DFT results

* MgMn2Te3 (P-3m1), on the lattice of CdMn2Te3: GGA-PBE calculated smallest valence-to-conduction band gap at the same k-point 0.578 eV
* ordered Sn0.5Ge0.5Te (Cm), (100) plane strained biaxially by -0.5%: GGA-PBEsol calculated smallest valence-to-conduction band gap at the same k-point 0.161 eV
* Y2Sc3GaN6 (P3m1): RPBE calculated smallest valence-to-conduction band gap at the same k-point 1.144 eV
* InGa5Te6, ultrathin sheet: PBE0@PBE calculated smallest valence-to-conduction band gap at the same k-point 2.727 eV
* ferroselite (FeSe2): GW (G0W0@PBE) calculated smallest valence-to-conduction band gap at the same k-point 0.942 eV
* KScSn2O6 (P4/mmm): LDA calculated smallest valence-to-conduction band gap at the same k-point 1.874 eV
* Ca2ZnN2 (I4/mmm): HSE06@PBE calculated smallest valence-to-conduction band gap at the same k-point 2.021 eV; vs lab value: smallest direct gap = 1.9 eV (crystalline Ca2ZnN2, powder)
* Zn8S7Te (P3m1), +2.4% uniaxial strain along [11-20]: PW91 calculated smallest valence-to-conduction band gap at the same k-point 0.279 eV
* Ge4SSe2Te (Pm): GW (G0W0@PBE) calculated smallest valence-to-conduction band gap at the same k-point 0.912 eV
* Ga3As2Sb (Pm), cell parameters taken from Al3As2Sb: r²SCAN calculated smallest valence-to-conduction band gap at the same k-point 0.163 eV
* ordered ZnSe0.5Te0.5 (P3m1), at 4 GPa: GGA-PBEsol calculated smallest valence-to-conduction band gap at the same k-point 0.581 eV; vs lab value: ZnSe0.5Te0.5 (alloy, F-43m) at ambient pressure: band gap = 2.12 eV
* ScBiO2Se (I4mm): GGA-PBE calculated smallest valence-to-conduction band gap at the same k-point 1.888 eV
* HfZrS2Se2 (Cm), +2.25% uniaxial strain along [001], other dimensions held: GW (G0W0@PBE) calculated smallest valence-to-conduction band gap at the same k-point 1.266 eV
* Ge2SiN4 (Pm), +2% uniaxial strain along [010], other dimensions held: HSE06@PBE calculated smallest valence-to-conduction band gap at the same k-point 4.554 eV
* In2AlN3 (Immm), cell parameters taken from Sc2AlN3: HSE calculated smallest valence-to-conduction band gap at the same k-point 2.965 eV
* ordered GeS0.5Se0.5 (Pmc21), (001) plane strained biaxially by -1.5%: PBE0@PBE calculated smallest valence-to-conduction band gap at the same k-point 2.066 eV; vs lab value: unstrained GeS0.5Se0.5 (alloy, Pnma): smallest direct gap = 1.38 eV (polarised absorption and photoreflectance)
* GeBi2SeTe3 (Imm2): r²SCAN calculated smallest valence-to-conduction band gap at the same k-point 0.199 eV
* HfSn3O8 (I-42m): r²SCAN calculated smallest valence-to-conduction band gap at the same k-point 2.657 eV
* ZrCl4 (P2/c), +1.2% biaxial strain in the (010) plane: GGA-PBEsol calculated smallest valence-to-conduction band gap at the same k-point 3.449 eV
* cubic PbTiO3 (Pm-3m): PBEsol0 calculated smallest valence-to-conduction band gap at the same k-point 3.418 eV
* tetragonal SrHfO3, (001) plane strained biaxially by -2.25%: GGA-PBEsol calculated smallest valence-to-conduction band gap at the same k-point 4.016 eV; vs lab value: SrHfO3 (Pnma): band gap = 6.1 eV (film, spectroscopic ellipsometry)
* ordered Sn0.2Si0.8C (R3m), [0001] axis strained uniaxially by -1.6%: GGA-PBE calculated smallest valence-to-conduction band gap at the same k-point 2.547 eV
* WMoS2Se2 (P-6m2), [1-100] axis strained uniaxially by -2%: GFN1-xTB (tight binding) calculated smallest valence-to-conduction band gap at the same k-point 1.546 eV; vs lab value: WMoS2Se2 (alloy, P63/mmc): optical gap = 1.74 eV (nanostructure, UV-Vis absorbance)
* K2NaAsCl6 (Fm-3m), at 2 GPa: GGA-PBEsol calculated smallest valence-to-conduction band gap at the same k-point 3.238 eV